{"compound": "Mg3Zn5S8", "space_group": "Pm", "method": "MS2", "computed max. energy gap near EF [eV]": 2.828, "computed HOMO-LUMO energy gap ΔEHL [eV]": 2.828}
{"compound": "Ga2AlAs3", "space_group": "P21", "system": "Si substituting for As (next to 3 Al and 1 Ga), 1 in 12", "method": "mBJ", "computed max. energy gap near EF [eV]": 1.524, "computed HOMO-LUMO energy gap ΔEHL [eV]": 0.000}
{"compound": "GeSi₅", "space_group": "Imm2", "system": "substitutional Al impurity at the Ge site, 1 in 5", "method": "GFN1-xTB (tight binding)", "remark": "doubtful: the k-points may have missed a band edge, or a crossing of bands", "computed max. energy gap near EF [eV]": 0.257, "computed HOMO-LUMO energy gap ΔEHL [eV]": 0.000}
{"compound": "ZnSiN₂", "space_group": "R3m", "system": "neutral Zn vacancy defect, 28-atom cell", "method": "PBE0", "remark": "doubtful", "computed max. energy gap near EF [eV]": 1.859, "net magnetic moment of the simulation cell (spin only) [μ_B]": 1.999}
{"compound": "GeSi2O6", "space_group": "C2", "system": "neutral Si-on-Ge antisite, 36-atom cell", "method": "mBJ", "computed max. energy gap near EF [eV]": 7.052, "computed HOMO-LUMO energy gap ΔEHL [eV]": 7.052}
{"compound": "Mg3GaAlO6", "space_group": "R3m", "system": "F substituting for O (site 4 of 6), 1 in 24", "method": "revPBE+D3(BJ)", "remark": "doubtful", "computed max. energy gap near EF [eV]": 2.405}
{"compound": "K₂NaCl₃", "space_group": "P3̄m1", "system": "substitutional Se impurity at the Cl site (next to 6 K), under +1.5% of biaxial strain in the (0001) plane ({111} on the underlying cubic axes), 8.33% Se", "method": "PBE0", "computed max. energy gap near EF [eV]": 4.128, "computed HOMO-LUMO energy gap ΔEHL [eV]": 0.000, "net magnetic moment of the simulation cell (spin only) [μ_B]": 1, "largest on-site spin moment [μ_B]": 0.537}
{"compound": "Ga3Te2Se", "system": "Sb substituting for Te (site 4 of 4) in a sheet, 25% Sb", "method": "PBE", "computed max. energy gap near EF [eV]": 0.880, "computed HOMO-LUMO energy gap ΔEHL [eV]": 0.000}
{"compound": "MgGeN₂", "space_group": "P3m1", "method": "PBE0", "computed max. energy gap near EF [eV]": 2.158, "computed HOMO-LUMO energy gap ΔEHL [eV]": 2.158, "measured": "MgGeN2 (Pna21): band gap 4.28 eV (film, optical transmittance)"}
{"compound": "YLuO₃", "space_group": "R32", "method": "PBE", "computed max. energy gap near EF [eV]": 4.298, "computed HOMO-LUMO energy gap ΔEHL [eV]": 4.298}
{"compound": "HfZrTi₂O₈", "space_group": "Pm", "method": "PBE", "computed max. energy gap near EF [eV]": 3.376, "computed HOMO-LUMO energy gap ΔEHL [eV]": 3.376}
{"compound": "HfTiZr2O8", "space_group": "P-42m", "system": "neutral Hf-on-Zr antisite, 24-atom cell", "method": "r2SCAN+rVV10", "computed max. energy gap near EF [eV]": 3.757, "computed HOMO-LUMO energy gap ΔEHL [eV]": 3.757}
{"compound": "β-BiI", "space_group": "C2/m", "method": "r2SCAN+rVV10", "computed max. energy gap near EF [eV]": 0.952, "computed HOMO-LUMO energy gap ΔEHL [eV]": 0.952, "measured": "band gap 0.09 eV (ARPES)"}
{"compound": "Ge3N4", "space_group": "I-43d", "method": "HSEsol", "computed max. energy gap near EF [eV]": 2.932, "computed HOMO-LUMO energy gap ΔEHL [eV]": 2.932}
{"compound": "2H-GaP", "method": "WC", "computed max. energy gap near EF [eV]": 1.223, "computed HOMO-LUMO energy gap ΔEHL [eV]": 1.223, "measured": "GaP (P63mc): band gap 2.19 eV (nanostructure, film, 10 K, photoluminescence excitation)"}
{"compound": "GeSiO₄", "space_group": "Cmmm", "system": "neutral interstitial F, 24-atom cell", "method": "PBEsol", "computed max. energy gap near EF [eV]": 1.621, "computed HOMO-LUMO energy gap ΔEHL [eV]": 1.142}